When BaYAlTiO<sub>6</sub> (space group Pc, no. 7) is calculated with r2SCAN, the calculated band gap is 2.53 eV.

We ran r2SCAN on the barium zinc nitride Ba<sub>2</sub>ZnN<sub>2</sub> (space group I4/mmm, no. 139) and found that its volume is 22.5 Å³/atom. As measured, Ba2ZnN2 (I4/mmm) has a volume of 22.51 Å³/atom (diffraction).

When the zirconium molybdenum telluride Zr<sub>6</sub>MoTe<sub>2</sub> (space group P-62m, no. 189) is calculated with r2SCAN+rVV10, the volume is 21.9 Å³/atom.

When PS<sub>2</sub> (space group P-3m1, no. 164) is calculated with optB86b-vdW, the density is 2.90 g/cm3, the energy above the convex hull of competing phases is 95 meV atom⁻¹ and the electronic density of states at the Fermi level N(E<sub>F</sub>) is 0.37 per eV per atom.

When the scandium beryllium arsenide ScBeAs (space group P-6m2, no. 187) is calculated with r2SCAN+rVV10, the enthalpy of formation is -0.86 eV/atom.

When Ra6TmAc(BO3)6 (space group R-3, No. 148) is calculated with r2SCAN, the density is 6.97 g/cm3 and the energy above the convex hull of competing phases is 31 meV atom⁻¹.

We ran r2SCAN on the (010) surface of ScHfZrN3 (space group Imm2) and found that its work function φ is 1.88 eV.

When Zr8Re (space group C2/m) is calculated with r2SCAN, the volume is 22.2 Å³/atom.

We ran r2SCAN on PbThMo<sub>10</sub>Re<sub>2</sub>Se<sub>6</sub>S<sub>10</sub> (space group P-1, no. 2) and found that its κ<sub>L</sub> along a at 300 K (BTE, r2SCAN) is 1.04 W m-1 K-1, its b-axis lattice thermal conductivity at 300 K from the Boltzmann transport equation with r2SCAN is 1.17 W m-1 K-1, its lattice thermal conductivity along the c axis at 300 K (BTE, r2SCAN) is 0.85 W m-1 K-1, its mean free path above which phonons carry half of the heat at 300 K (Boltzmann transport, r²SCAN) is 11.4 nm, its isotopically pure average lattice thermal conductivity at 300 K (r2SCAN, BTE) is 1.04 W m-1 K-1 and its four-phonon scattering rate of heat-carrying phonons normalized to their total rate at 300 K (Boltzmann equation, r2SCAN functional) is 9.8 %.

When the lithium magnesium nitride LiMg<sub>2</sub>N<sub>2</sub> (space group P-3m1, no. 164) is calculated with r2SCAN, the net magnetic moment μ is 0.20 Bohr magnetons per atom.

We ran r2SCAN, at 0 K, by one route on WSb<sub>2</sub>O<sub>6</sub> (space group Fmm2, no. 42) and found that its P<sub>s</sub> is 136.8 μC/cm².

When ordered Mg<sub>0.5</sub>Cd<sub>0.5</sub>GeP<sub>2</sub> (space group I-4, no. 82) is calculated with Boltzmann equation in the hybrid HSE06, the ratio of maximum to minimum directional lattice thermal conductivity at 300 K from the Boltzmann transport equation with HSE06 is 1.06, the phonon thermal conductivity κ<sub>ph</sub> in the direction where it is lowest, from the Boltzmann equation with HSE06 at 300 K is 14.13 W m-1 K-1, the HSE06 average phonon linewidth-to-frequency ratio at 300 K is 0.7 % and the average κ<sub>L</sub> at 300 K (HSE06, BTE) is 14.65 W m-1 K-1.

We ran r2SCAN on pyrite-type OsTe<sub>2</sub> and found that its bulk elastic modulus is 140 GPa.

We ran HSE06 on BaWO<sub>3</sub>F<sub>2</sub> (space group Ama2, no. 40) and found that its calculated minimum direct band gap is 5.58 eV, its calculated band gap including spin-orbit coupling is 5.37 eV, its density is 5.74 g/cm3 and its energy above the convex hull of competing phases is 30 meV atom⁻¹.

We ran r2SCAN on CaMg5Ta2O2N6 (space group P4bm) and found that its volume is 10.6 Å³/atom.

We ran r2SCAN on the (20-3) surface of Sc9Ti4N14 (space group P-1) and found that its surface energy γ is 1.34 J/m^2.

We ran r2SCAN on Ca2PbZr3O9 (space group Pnma) (temperature: 300) and found that its lattice thermal conductivity along the c axis at 300 K (BTE, r2SCAN) is 1.88 W m-1 K-1.

We ran Boltzmann equation in r2SCAN on CdGa3SiP5 (space group C2221) (temperature: 300) and found that its isotropic average of the lattice thermal conductivity at 300 K at the r2SCAN level is 22.0 W m-1 K-1, its lattice thermal conductivity along the least conductive direction at 300 K (BTE, r2SCAN) is 17.03 W m-1 K-1, its highest-to-lowest directional ratio of lattice thermal conductivity κ<sub>l</sub> at 300 K obtained by solving the BTE with r2SCAN force constants is 1.49, its average frequency-normalised phonon linewidth at 300 K (Boltzmann transport, r2SCAN) is 0.63 % and its relative coherence contribution to the lattice thermal conductivity at 300 K (BTE, r2SCAN) is 0.82 %.

When LiScTi2O6 (space group R3) is calculated with HSE06, the calculated band gap is 4.93 eV.

When Cu<sub>2</sub>CdSiSeS<sub>3</sub> (space group Cm, no. 8) is calculated with r2SCAN+rVV10, the volume is 19.6 Å³/atom.

We ran r2SCAN, static, by perturbation theory on ordered Cs<sub>2</sub>Te<sub>1.5</sub>Se<sub>0.5</sub>S (space group P1, no. 1) and found that its largest zero-frequency second-harmonic coefficient d for co-polarized fields is 390.87 pm/V and its powder average of the second-order non-linear coefficient d at zero frequency is 188.23 pm/V.

We ran r2SCAN+rVV10 on the (121) Ti<sub>3</sub>Ru<sub>3</sub>AsP<sub>2</sub> surface (space group Pnma, no. 62) and found that its surface energy γ is 2.21 J/m^2.

When chalcopyrite CdGeP<sub>2</sub> (space group I-42d, no. 122) (carriers: holes) is calculated with HSE06 with spin-orbit coupling where it matters, averaged at 300 K, over all directions, the average hole effective mass (HSE06) is 0.34 m0.

We ran r2SCAN on LaSiSb (space group Cmcm) and found that its bulk elastic modulus is 69 GPa.

We ran r2SCAN on LiIn<sub>2</sub>AsSe<sub>2</sub> (space group I-4m2, no. 119) (carriers: holes, per-atom: 0.05) and found that its superconducting T<sub>c</sub> at 0.05 holes/atom (r2SCAN) is 0.3 K, its r2SCAN-based critical temperature for superconductivity in anisotropic theory under p-type doping of 0.05 holes per atom is 0.3 K, its e-ph coupling parameter for 0.05 doped holes per atom using the r²SCAN functional is 0.40 and its r2SCAN ω<sub>ln</sub> for hole doping of 0.05 per atom is 8.9 meV.

When wolframite InTaO4 (space group P2/c) is calculated with HSE06, the enthalpy of formation is -2.45 eV/atom.

We ran r2SCAN on rhombohedral KNbO<sub>3</sub> and found that its enthalpy of formation is -2.79 eV/atom. Experiment gives KNbO3 (orthorhombic perovskite, Amm2) a formation enthalpy of -1336 kJ/mol (powder, 298 K, oxide melt solution calorimetry with thermochemical cycle).

When Al<sub>2</sub>SiO<sub>5</sub> (space group Pnnm, no. 58) (temperature: 300) is calculated with Boltzmann equation in PET-OMAD, on a structure that the potential relaxed and DFT didn't, the average lattice thermal conductivity at 300 K from the Boltzmann transport equation with a machine-learned potential is 10.78 W m-1 K-1, the lattice thermal conductivity (LTC) along the highest-LTC direction, MLFF-based BTE, 300 K is 12.96 W m-1 K-1, the phonon thermal conductivity κ<sub>ph</sub> in the direction where it is lowest, from the Boltzmann equation with an ML potential at 300 K is 7.60 W m-1 K-1, the κ<sub>ph</sub> anisotropy ratio (max/min, 300 K, MLFF + BTE) is 1.71, the isotropic average of κ<sub>l</sub> at 300 K in the absence of isotopic disorder (MLFF-based Boltzmann transport calculation) is 10.80 W m-1 K-1 and the mean frequency-normalised phonon linewidth at 300 K from MLIP-based Boltzmann transport is 1.55 %. In experiments on it, the thermal conductivity is 7.57 W/(m K) (andalusite, polycrystal, 298 K).

We ran PBEsol on Y<sub>9</sub>CdTaMo<sub>5</sub>O<sub>32</sub> (space group P2, no. 3) and found that its bulk elastic modulus is 120 GPa.

When Si<sub>8</sub>BC<sub>8</sub>P (space group P3m1, no. 156) (carriers: electrons) is calculated with HSE06, the smallest HSE06 direct gap between the first and second conduction bands near the band edge (up to 5 eV) is 0.40 eV.

We ran r2SCAN+U on ordered W<sub>0.5</sub>Mo<sub>0.5</sub>O<sub>3</sub> (space group P-1, no. 2) and found that its enthalpy of formation is -2.04 eV/atom.

When brownmillerite Sr<sub>2</sub>In<sub>2</sub>O<sub>5</sub> (space group Ima2, no. 46) is calculated with r2SCAN, the volume is 15.6 Å³/atom. In the lab, it shows a volume of 15.46 Å³/atom (diffraction).